HSE06+D3(BJ) gives niobium tetrafluoride (NbF₄) in I4/mmm (+2% (001) biaxial strain) a volume of 14 Å³ per atom.
r²SCAN gives Cd3Be2Te5 in Imm2 a transverse speed of sound in a polycrystal of 1.947 km/s and an elastic Debye temperature of 209.3 K.
r2SCAN+D3(BJ) predicts that TaMo3S2Se4Te2 in P3m1 (remark: doubtful: it includes the strain energy of another functional's geometry) has an energy of formation of -0.7 eV per atom.
HSE06 gives ordered WPbS₂.₅Se₁.₅ in P3m1 (pressurized to 1.5 GPa) a density of states within about 0.4 eV of the Fermi level of 0.250 states/eV per atom.
PET-OMat-S (machine-learned potential) predicts that Fe₃Co₂Pt₄Ni₃ in P2/m has a bulk modulus of 147 GPa.
r²SCAN predicts that Sn2Ta2O7 in C2/m (+1% biaxial strain in the (001) plane) has a lattice constant a of 8.227 Å, a lattice constant b of 6.957 Å, a lattice constant c of 5.436 Å, a density of 7.606 g/cm³, a mean distance to the nearest neighbour of 1.949 Å and a shortest distance from Ta to its first shell of neighbours of 1.880 Å. Experiment gives unstrained Sn2Ta2O7 (sukulaite, Fd-3m) a density of 8.33 g/cm³ (synthetic).
PBEsol predicts that ZrNiGe2 in P4/nmm has an energy of formation of -0.7 eV per atom.
LDA gives tetragonal CaTiO3 in I4/mcm (+2.4% uniaxial strain along [100]) (remark: doubtful) a mean electron mass of 0.85 electron masses.
PET-OMAD-S (machine-learned potential) predicts that Cu₂HgSnSTe₃ in Cm (remark: without LO-TO splitting) has a top optical phonon of 288 cm⁻¹.
PBEsol predicts that VIrCoNi in Pmmm has a volume of 12 Å³ per atom.
r²SCAN gives TiInBr₆ in R3̄ a lowest optical phonon at the zone centre (negative if imaginary) of 55.35 cm⁻¹.
mBEEF predicts that Mn₂Ge in P6₃/mmc (remark: doubtful) has a volume of 14 Å³ per atom.
SCAN0 predicts that BaTaRhO6 in P312 has a largest spin moment on one atom of 1.256 μB.
LDA gives ordered GeSe₀.₂₅Te₀.₇₅ in Cm (remark: doubtful: it includes the strain energy of another functional's geometry) an energy of formation of -0.1 eV per atom.
PET-OMat-S (machine-learned potential) predicts that barium bismuthate (BaBiO₃) in Pm3̄m (pressurized to 16 GPa) has a volume of 15 Å³ per atom. Experiment gives BaBiO3 (C2/m) at ambient pressure a volume of 16.42 Å³/atom (diffraction).
B1WC predicts that GeSb₆S₁₀ in R3̄m (pressurized to 1.5 GPa) has a computed band gap of 0.7 eV.
PBEsol gives SnHg2Zn3Se6 in C2 an energy of formation of -0.3 eV per atom.
rVV10 gives C6H12N4O8Si in P-1 a volume of 10 Å³ per atom. In the lab, it shows a volume of 10.42 Å³/atom (173 K, diffraction).
r²SCAN predicts that ordered K₀.₂₅Rb₀.₇₅LiTe in I4mm (-1.5% (001) biaxial strain) (remark: doubtful) has a hole mass (harmonic mean over directions) of 0.820 m_e.
LDA gives Rb₂AuCuTe₂ in C2/m an energy of formation of -0.5 eV per atom.
PBEsol gives CsAgAu₂Se₂ in C2/m (C2/m ordering, 33% unlike pairs) a volume of 31 Å³ per atom.
LC-ωPBE gives CaS₂C₂O₆Br₆ in R3̄ a computed smallest direct gap of 10.59 eV.
r2SCAN+D4 gives GaAlSe₃ in Cmc2₁ a mean electron mass of 0.39 electron masses.
r²SCAN gives WIr₅ in Amm2 (+2.4% (100) biaxial strain, out-of-plane dimension fixed) a density of states within about 0.2 eV of the Fermi level of 0.808 states/eV per atom, an energy relative to the unstrained cell of 40.64 meV/atom and a mean in-plane stress, positive in tension of 17.61 GPa.
LDA predicts that Hg₃STe₂ in Imm2 (remark: doubtful: it includes the strain energy of another functional's geometry) has an energy of formation of -0.1 eV per atom.
PBEsol predicts that Au₃Ni₅ in I4̄m2 has a net moment of 0.3 μB per atom.
r²SCAN predicts that Zr₅TaSi₄ in P4/m has a computed band gap of 0.0 eV.
LDA predicts that MgCoPI in Pmm2 has a net moment of 0.5 μB per atom.
HSE06 gives SnB2MoO6 in R-3 a largest spin moment on one atom of 1.717 μB.
r2SCAN+D3(BJ) gives Ti3S2SeTe3 in R3 (on the lattice of Hf3S2SeTe3) an onset of strong absorption (10 per μm) of 0.300 eV, a reflectance at 589 nm of 36.04 %, a refractive index at 589 nm of 2.747, an extinction coefficient at 589 nm of 1.772, a refractive index at 193 nm of 1.444 and an extinction coefficient at 193 nm of 1.094.
HSE06+D3(BJ) gives TiPtO₄ in Cmmm (remark: doubtful) a computed smallest direct gap of 1.349 eV.
r2SCAN0 predicts that ordered GaSe₀.₂₅S₀.₇₅ in Cm has a computed band gap of 3.0 eV.